Computed values

According to RPA@r²SCAN, MoTi (space group Pm-3m, #221) has an E_f of 0.0 eV per atom.
At the HSE06 level, Mg7S3SeTe3 (space group R3m, #160) shows a volume per atom of 28 A^3/atom.
At the PET-MAD-S 1.6+D3(BJ) (machine-learned potential) level, LiTaRuSi (space group F-43m, #216) shows a Hill shear modulus of 88.95 GPa, a polycrystalline Young's modulus (Hill) of 231.4 GPa, a C11 of 256.3 GPa, a C12 of 162.3 GPa, a C44 of 136.1 GPa and a Voigt-Reuss-Hill Poisson ratio ν_VRH of 0.301.
At the r²SCAN+D4 level, ordered Mg0.5Zn0.5S (space group Pna21, #33) ((001) biaxial strain, ε = +1%) shows a volume per atom of 21 A^3/atom.
According to r²SCAN, Ta3Ir5 (space group Amm2, #38) (12 GPa) has a lowest optical phonon frequency at Γ (imaginary shown as negative) of 89.05 cm^-1.
At the r²SCAN level, ordered Sr0.5Ca0.5O (space group R-3m, #166) ((11-20) biaxial strain, ε = -3%) shows a strain energy per atom of 20.39 meV/atom and an average in-plane stress (tensile positive) of -7.056 GPa.
At the vdW-DF-C09 level, CaAg4P2 (space group Cmmm, #65) ((001) biaxial strain, ε = -1.6%) shows a DOS near E_F (about ±0.2 eV) of 0.243 states/eV per atom, a strain energy per atom of 3.869 meV/atom and an average in-plane stress (tensile positive) of -2.299 GPa.
At the HISS+SOC level, zirconium disilicide (ZrSi2) (space group P21/m, #11) shows a volume per atom of 16 A^3/atom. When ZrSi2 (Cmcm) is measured, the volume is 16.79 Å³/atom (diffraction).